Calculated properties

When Hf2N2O (space group #11) is calculated with DFT-PBEsol, the atomic volume is 12.1 Å^3/atom.
When Nb2VN3 (space group #187) is calculated with CHGNet 0.3.0 (machine-learned potential), the atomic volume is 10.3 Å^3/atom.
When wurtzite Si0.5Ge0.5 (space group #186) is calculated with PET-MAD-S 1.6 (machine-learned potential), the atomic volume is 21.4 Å^3/atom.
When ordered Ni2Ge0.5Si0.5 (space group #187) (at 9 GPa) is calculated with DFT-PBE, the atomic volume is 11.0 Å^3/atom.
When HfWV2O8 (space group #65) (ferromagnetic) is calculated with DFT-PBE, the atomic volume is 11.2 Å^3/atom.
When Ag is calculated with DFT-r2SCAN, the atomic volume is 17.3 Å^3/atom. Experiment gives Ag (Fm-3m) a volume of 17.05 Å³/atom (293 K, diffraction).
We ran MACE-MPA-0 (machine-learned potential) on NaLuTi2O6 (space group #38) and found that its atomic volume is 11.9 Å^3/atom.
When FePtCoNi (space group #47) is calculated with DFT-PBE, the atomic volume is 12.5 Å^3/atom.
When PbCdSSe (space group #160) is calculated with revPBE+D3(BJ), the atomic volume is 23.9 Å^3/atom.
When Al3Ni (space group #221) is calculated with DFT-PBEsol, the atomic volume is 13.8 Å^3/atom.
We ran GFN1-xTB (tight binding) on YIn4N5 (space group #87) and found that its atomic volume is 7.5 Å^3/atom.
We ran MACE-MPA-0 (machine-learned potential) on IrRhCo8 (space group #156) (-0.75% isotropic strain within the (0001) plane) and found that its atomic volume is 11.8 Å^3/atom.
We ran DFT-PBE on TiNiCuCd (space group #99) and found that its atomic volume is 15.1 Å^3/atom.
We ran DFT-PBE on SnO2 (space group #20) and found that its atomic volume is 23.5 Å^3/atom. Experiment gives SnO2 (P42/mnm) a volume of 11.92 Å³/atom (diffraction).
We ran DFT-PBEsol on Sc3CoC4 (space group #71) (+4.5% isotropic strain within the (001) plane) and found that its atomic volume is 11.5 Å^3/atom. Experiment gives unstrained Sc3CoC4 (Immm) a volume of 11.11 Å³/atom (293 K, diffraction).
We ran MACE-MPA-0+D3(BJ) (machine-learned potential) on ordered Mg0.75Zn0.25O (space group #156) and found that its atomic volume is 11.9 Å^3/atom.
When In3GaTe4 (space group I422) is calculated with DFT-PBEsol, the atomic volume is 29.4 Å^3/atom.
We ran SevenNet-l3i5 (machine-learned potential) on CoPt2Ni (space group #119) and found that its atomic volume is 13.5 Å^3/atom.
When Ru2RhNiAl4 (space group #166) is calculated with DFT (LDA), the atomic volume is 12.5 Å^3/atom.
When TiNbGe2Si2 (space group F222) is calculated with PW91, the atomic volume is 15.4 Å^3/atom.
We ran DFT (LDA) on Au5Sb (space group #155) and found that its atomic volume is 17.9 Å^3/atom.
When GaAl6P7 (space group #160) (under uniaxial strain of +2% in the [1-100] direction) is calculated with GFN1-xTB (tight binding), the atomic volume is 21.8 Å^3/atom.
We ran DFT (LDA) on GeBr4 (space group #215) and found that its atomic volume is 31.0 Å^3/atom. In experiments on GeBr4 (P21/c), the volume is 34.68 Å³/atom (93 K, diffraction).
We ran PET-OMat-S (machine-learned potential) on EuTe (space group #225) (under uniaxial strain of -1% in the [111] direction) and found that its atomic volume is 35.1 Å^3/atom. Experimentally, unstrained EuTe (Fm-3m) has a volume of 35.68 Å³/atom (diffraction).
When WReS4 (space group #164) (at 6 GPa) is calculated with PBE+D3(BJ), the atomic volume is 15.8 Å^3/atom.
We ran DFT-PBE on WVO4 (space group #65) (non-spin-polarized) and found that its atomic volume is 10.6 Å^3/atom.
We ran rigid-ion Morse (force field) on Ca2TiSiO6 (space group #123) and found that its atomic volume is 10.5 Å^3/atom. Experiment gives Ca2TiSiO6 (Fm-3m) a volume of 10.17 Å³/atom (diffraction).
We ran PET-OMat-S (machine-learned potential) on CdGeNAs (space group #156) and found that its atomic volume is 20.2 Å^3/atom.
When HfZr2VO8 (space group #115) is calculated with PET-OMat-S (machine-learned potential), the atomic volume is 11.0 Å^3/atom.
When Ba3ZrSn2O9 (space group #123) is calculated with vdW-DF-cx, the atomic volume is 14.6 Å^3/atom.
We ran PET-OMAD-S (machine-learned potential) on Ti4AlSiC2 (space group #6) (at 20 GPa) and found that its atomic volume is 11.7 Å^3/atom.
We ran DFT-PBE on BaSnO2S (space group #99) and found that its atomic volume is 20.7 Å^3/atom.